First-principles data

compound & space group & system & method & theoretical min. direct gap [eV] & observed \\
\hline
CrFeO3 & R32 & +0.75% biaxial strain in the (11-20) plane & PW91 & 0.534 & unstrained CrFeO3 (alloy, R-3c): band gap = 1.67 eV (diffuse reflectance at room temperature) \\